Q: What does GFN1-xTB (tight binding) give for Si3C in P63mc?
A: The DOS within ~0.2 eV of E_F is 0.043 states/eV per atom.

Task: estimate the HSE06 hybrid DFT result for CsCl-type TiRu ([111] axis strained uniaxially by -4.5%).
Answer: DOS within ~0.2 eV of E_F 0.164 states/eV per atom, Fermi-surface average of v_F 8.447 10⁵ m/s, E_strain 29.64 meV atom⁻¹ and uniaxial stress (+ tensile, − compressive) -15.50 GPa

Task: estimate the AM05 result for WNbFe in Imma.
Answer: DOS within ~0.2 eV of E_F 1.151 states/eV per atom, spin polarisation in the vicinity of the Fermi level -14.21 % and highest spin moment of any atom 1.176 μB

Task: estimate the r²SCAN+rVV10 result for SnSe2 in I4/mmm (remark: doubtful).
Answer: DOS within ~0.2 eV of E_F 0.605 states/eV per atom

Q: What does BEEF-vdW give for TiRuCoGa in F-43m?
A: The DOS within ~0.2 eV of E_F is 0.151 states/eV per atom and the Fermi-surface average of v_F is 2.858 10⁵ m/s.

Task: estimate the HISS result for Nb2CrMn in Fm-3m (-1% uniaxial strain along [001]).
Answer: DOS within ~0.2 eV of E_F 0.484 states/eV per atom, Fermi-surface average of v_F 6.043 10⁵ m/s, E_strain 1.989 meV atom⁻¹ and uniaxial stress (+ tensile, − compressive) -4.313 GPa

Q: What does HISS give for Nb3Ru4Ag in I4/mmm (in the unit cell of Nb3Ru4Cu)?
A: The DOS within ~0.2 eV of E_F is 0.139 states/eV per atom.

Measurements on unstrained Pt (Fm-3m) find a plasma energy of 6.6 eV (300 K, infrared Drude fit) and a plasma energy of 5.15 eV (Drude fit by eye to infrared optical constants).
Q: What does OFR2 give for face-centered cubic Pt ([001] axis strained uniaxially by +3%)?
A: The DOS within ~0.2 eV of E_F is 1.801 states/eV per atom, the Fermi-surface average of v_F is 4.219 10⁵ m/s, the ħω_p (directional average) is 8.784 eV, the Drude plasma frequency for light polarized in the basal plane is 8.820 eV, the intraband plasma frequency ω_p (E ∥ c) is 8.712 eV and the bulk resistivity × MFP, directional mean is 3.585 10⁻¹⁶ Ω m².

Q: What does LDA (VWN) give for Ge3S2Se4 in P-3m1?
A: The DOS within ~0.2 eV of E_F is 0.237 states/eV per atom.

Task: estimate the r2SCAN meta-GGA result for RuRh3Pt4 in P4/mmm (in the unit cell of RuRh3Al4).
Answer: DOS within ~0.2 eV of E_F 1.169 states/eV per atom

Q: What does r²SCAN+SOC give for Ca2Mg3Ag in R-3m (remark: doubtful)?
A: The DOS within ~0.2 eV of E_F is 0.619 states/eV per atom.

Q: What does HSE06 hybrid DFT give for Ti6GeSi in P-6m2?
A: The DOS within ~0.2 eV of E_F is 0.696 states/eV per atom.

Task: estimate the r2SCAN meta-GGA result for IrCoAl2 in Fm-3m (in the unit cell of IrRhAl2).
Answer: DOS within ~0.2 eV of E_F 0.345 states/eV per atom, Fermi-surface average of v_F 6.182 10⁵ m/s, spin polarisation in the vicinity of the Fermi level 34.57 %, highest spin moment of any atom 0.908 μB, ħω_p (directional average) 5.553 eV and bulk resistivity × MFP, directional mean 11.48 10⁻¹⁶ Ω m²

Task: estimate the HSE06 hybrid DFT result for NbTiSi in Fmmm.
Answer: DOS within ~0.2 eV of E_F 0.522 states/eV per atom

Task: estimate the r2SCAN meta-GGA result for CaPdLiZn in R3m.
Answer: DOS within ~0.2 eV of E_F 0.435 states/eV per atom, Fermi-surface average of v_F 6.700 10⁵ m/s, ħω_p (directional average) 5.563 eV, Drude plasma frequency for light polarized in the basal plane 5.953 eV, intraband plasma frequency ω_p (E ∥ c) 4.685 eV and bulk resistivity × MFP, directional mean 12.29 10⁻¹⁶ Ω m²

Task: estimate the GGA-PBEsol result for TaPd5 in Cmmm.
Answer: DOS within ~0.2 eV of E_F 0.523 states/eV per atom